orthorhombic CeMoN₂ (Pnma) was studied in r²SCAN, where its elongation of the Wulff polyhedron equals 1.07, its flatness of the Wulff construction equals 1.05, its fractional area of the dominant set of symmetry-equivalent faces on the Wulff polyhedron equals 35 %, its mean specific surface energy of the Wulff polyhedron equals 1.668 J/m^2, its formation energy E_f of 5 nm NPs equals -1.086 eV atom⁻¹ and its sphericity of the equilibrium crystal shape equals 0.95.
As measured, CuNbO3F (P-1) has a volume of 12.44 Å³/atom (diffraction). Within r²SCAN, CuNbO3F (P-1) is found to have an average volume per atom of 12.5 A^3/atom.
triclinic Na₄O₅Se (P1̄) was studied in HSE, where its calculated direct band gap equals 3.44 eV.
Within the study of doping limits (r²SCAN, against HSE06's band edges), rhombohedral As₂HgK₄ (R3̄m) is found to have an n-type pinning energy below the CBM of -0.83 eV and a p-type dopability limit above the valence band edge of 0.36 eV.
Within r²SCAN+U+rVV10, the (102) surface of Cu3SiO4 (Cccm) is found to have an E_vac − E_F of 6.09 eV.
tetragonal CdMgS₄Zn₂ (I4̄2m) was studied in HSE, where its calculated direct band gap equals 3.26 eV and its calculated E_g^SOC equals 3.24 eV.
the orthorhombic IrNd₃ (0 1 0) surface (Pnma) was studied in r²SCAN, where its E_vac − E_F equals 2.71 eV.
CsWBr6 (I-4m2) was studied in r²SCAN, where its ρ_calc equals 4.25 g/cm3, its E_hull (compound itself excluded from the hull) equals 16 meV/atom and its cohesive energy per atom equals 3.06 eV atom⁻¹.
Within r²SCAN, harmonic, tetragonal DyGe₂Pt₂ (I4/mmm) is found to have a r2SCAN wavenumber of the lowest Γ-point optical phonon (negative when imaginary) of -45 cm⁻¹, a max. phonon frequency at q = 0 (r2SCAN, without NAC) of 274 cm⁻¹, a lowest phonon frequency at cell-doubling wave vectors from r2SCAN (negative values denote imaginary modes) of -67 cm⁻¹, a largest-magnitude imaginary frequency in the r2SCAN phonon spectrum (shown as negative, 0 if none) of -67 cm⁻¹ and a highest phonon frequency calculated with r2SCAN of 274 cm⁻¹.
Within r²SCAN+rVV10, monoclinic As₃AuGe₂ (Cc) is found to have a bulk modulus B_0 of 71 GPa.
orthorhombic CuLa₂Pt (Pmc2₁) was studied in r²SCAN, where its bulk modulus B_0 equals 70 GPa.
the cubic InPt₆Zn (2 1 1) surface (Fm3̄m) was studied in r²SCAN, where its γ_surf equals 1.67 J/m^2.